Computed values

Compound, Space group, Case, Theory, Remark, Result, expt.
triclinic Na₂SVO₄F₃, P-1, -, CAM-B3LYP, doubtful, theoretical max. energy gap near E_F 6.986 eV, -
orthorhombic cesium telluride Cs₂Te₃, Immm, "neutral Cs interstitial, 35-atom supercell", PBEsol, -, theoretical max. energy gap near E_F 0.659 eV; theoretical occupied-unoccupied gap 0.000 eV, -
chalcopyrite copper gallium telluride, -, "Hf-on-Ga substitution, 1/8 substitution", HSE06, -, theoretical max. energy gap near E_F 0.734 eV; theoretical occupied-unoccupied gap 0.495 eV; total spin magnetic moment of the cell 1 μ_B; largest local magnetic moment (spin contribution) 0.521 μ_B, "undoped CuGaTe2 (chalcopyrite, I-42d): band gap 1.23 eV"
cotunnite hafnium oxide, -, "Co-on-Hf substitution, 25% Co doping", r²SCAN, "doubtful: the cells may be in different spin or electronic states, so their differences needn't come from the stated change", theoretical max. energy gap near E_F 1.830 eV; theoretical occupied-unoccupied gap 0.599 eV, undoped HfO2 (phase not stated): band gap 5.8 eV (approximate value)
PbFCl-type CaHCl, P4/nmm, "neutral Ca vacancy, 48-atom cell", DD-r²SCANH, "doubtful: the run may have ended in a false, metastable or unconverged electronic or spin state", theoretical max. energy gap near E_F 4.066 eV; theoretical occupied-unoccupied gap 0.000 eV; largest local magnetic moment (spin contribution) 0.291 μ_B, -
triclinic lanthanum thallium sulfide LaTl₅S₄, P-1, "neutral interstitial O atom, 30-atom supercell", PBEsol, -, theoretical max. energy gap near E_F 0.832 eV; theoretical occupied-unoccupied gap 0.832 eV, -
hexagonal indium gallium sulfide InGaS₃, P6₁, "P-on-S substitution (site 2 of 3), 1/18 substitution", r²SCAN, doubtful, theoretical max. energy gap near E_F 1.154 eV, undoped InGaS3 (P61): band gap 2.73 eV (imaging spectroscopic ellipsometry)
HHgOF, P212121, "Cd substituting for Hg, 1 in 8", r²SCAN0, -, theoretical max. energy gap near E_F 3.702 eV; theoretical occupied-unoccupied gap 3.702 eV, -
monoclinic Cd₁₅Mg₆Sb₂Te₁₉, Cm, near configuration, PBEsol, doubtful, theoretical max. energy gap near E_F 0.617 eV, -
cubic francium lanthanum silver bromide Fr₂LaAgBr₆, Fm-3m, "neutral Br vacancy, 40-atom supercell", HISS, -, theoretical max. energy gap near E_F 2.074 eV; theoretical occupied-unoccupied gap 1.523 eV; total spin magnetic moment of the cell 1 μ_B; largest local magnetic moment (spin contribution) 0.336 μ_B, -
sigma-nickel pyrophosphate, -, "neutral O vacancy (site 1 of 4), 44-atom supercell", HSE06, not the ground state, theoretical max. energy gap near E_F 4.716 eV; theoretical occupied-unoccupied gap 4.716 eV; total spin magnetic moment of the cell 16 μ_B; largest local magnetic moment (spin contribution) 1.782 μ_B, -
monoclinic cadmium zinc oxide CdZn₆O₇, C2, "neutral interstitial H atom, 28-atom supercell", HSE06, -, theoretical max. energy gap near E_F 1.784 eV; theoretical occupied-unoccupied gap 0.000 eV, -
ZrI₂ (zirconium diiodide), -, isolated sheet, HSE06, -, theoretical max. energy gap near E_F 0.866 eV; theoretical occupied-unoccupied gap 0.866 eV, -
triclinic ZnCd₅Se₅Te, P1, "As-on-Se substitution (site 2 of 5), 1/10 substitution", PBEsol, -, theoretical max. energy gap near E_F 0.359 eV; theoretical occupied-unoccupied gap 0.000 eV, -
monoclinic CaAl₂O₄ (monocalcium aluminate), P2₁/m, "Pb-on-Ca substitution, 1/4 substitution", GW (G₀W₀@r²SCAN), -, theoretical max. energy gap near E_F 6.110 eV; theoretical occupied-unoccupied gap 6.110 eV, -
cubic cesium sodium indium hydride Cs₂NaInH₆, Fm-3m, "neutral Cs vacancy, 40-atom supercell", HSE06, -, theoretical max. energy gap near E_F 2.243 eV; theoretical occupied-unoccupied gap 0.000 eV, -
Sn2SSe3, Pmn21, "neutral Se-on-S antisite, 24-atom cell", sX-LDA, -, theoretical max. energy gap near E_F 0.895 eV; theoretical occupied-unoccupied gap 0.895 eV, -
hexagonal In₂SeS, P6₃mc, "neutral Se vacancy (site 1 of 2), 48-atom supercell", HSE06+D3(BJ), -, theoretical max. energy gap near E_F 1.198 eV; theoretical occupied-unoccupied gap 1.198 eV, -
monoclinic Al₅P₄Sb, Cm, "neutral Al vacancy (site 3 of 5), 50-atom supercell", HSE06, -, theoretical max. energy gap near E_F 0.760 eV; theoretical occupied-unoccupied gap 0.760 eV; total spin magnetic moment of the cell 1 μ_B; largest local magnetic moment (spin contribution) 0.139 μ_B, -
orthorhombic indium aluminum arsenide In₅Al₃As₈, P222, -, PBEsol+D3, -, theoretical max. energy gap near E_F 0.372 eV; theoretical occupied-unoccupied gap 0.372 eV, -
zinc-blende aluminum nitride, -, "Co-on-Al substitution, 3.7% Co doping", DD-RSH-CAM, doubtful, theoretical max. energy gap near E_F 4.064 eV, "undoped AlN (zincblende, F-43m): band gap 5.34 eV"
monoclinic ZnCu₂SiSe₂Te₂, C2, "Sb-on-Te substitution, 1/12 substitution", HSE06, -, theoretical max. energy gap near E_F 1.085 eV; theoretical occupied-unoccupied gap 0.000 eV, -
hexagonal calcium palladium oxide CaPdO₃, P6₃22, "Na-on-Ca substitution, 1/6 substitution", TPSS, -, theoretical max. energy gap near E_F 1.757 eV; theoretical occupied-unoccupied gap 0.000 eV, -
2H-MoTe2, P63/mmc, -, HSE06, -, theoretical max. energy gap near E_F 1.187 eV; theoretical occupied-unoccupied gap 1.187 eV, "band gap 1.0 eV (2H, indirect, bulk)"